Q: What does WC give for EuAl2Si2 (space group P-3m1)?
A: The magnetic moment is 1.37 μB per atom.
Measurements on it find a saturation moment per atom of 1.4 μB (single crystal, in a saturating field, 2 K, SQUID magnetisation).

Task: estimate the PBEsol result for CaFe2HfO6 (space group R32) (at 3 GPa).
Answer: magnetic moment 0.56 μB per atom

Q: What does vdW-DF-cx give for Mn2FeNi3 (space group No. 47) (under uniaxial strain of -2% in the [100] direction)?
A: The magnetic moment is 0.97 μB per atom.

Q: What does PBE give for ScTaFe3Pt3 (space group No. 115) ((001) plane strained biaxially by -1%)?
A: The magnetic moment is 0.71 μB per atom.

Q: What does PBEsol give for MnPdGe (space group No. 189) (in the TiPdGe lattice)?
A: The magnetic moment is 1.10 μB per atom.
When unstrained MnPdGe (P-62m) is measured, the saturation moment per atom is 1.167 μB (powder, 6 K, saturation magnetization).

Q: What does PBE+U give for La2MnFeO6 (space group P21/c)?
A: The magnetic moment is 0.00 μB per atom.

Q: What does PW91 give for CdMnTe2 (space group No. 8) (+1.5% strain along the [010] axis, no transverse cell relaxation)?
A: The magnetic moment is 0.00 μB per atom.

Q: What does PBE+U give for EuGa2B2O7 (space group No. 63)?
A: The magnetic moment is 0.58 μB per atom.

Q: What does r2SCAN give for LuAgMnO4 (space group No. 57)?
A: The magnetic moment is 0.43 μB per atom.

Q: What does LDA give for NaLiNi4O6 (space group P-3m1)?
A: The magnetic moment is 0.24 μB per atom.

Q: What does PBE+U give for barium ferroniobate (space group No. 225)?
A: The magnetic moment is 0.00 μB per atom.

Task: estimate the PBE result for Co2InSb (space group No. 4).
Answer: magnetic moment 0.37 μB per atom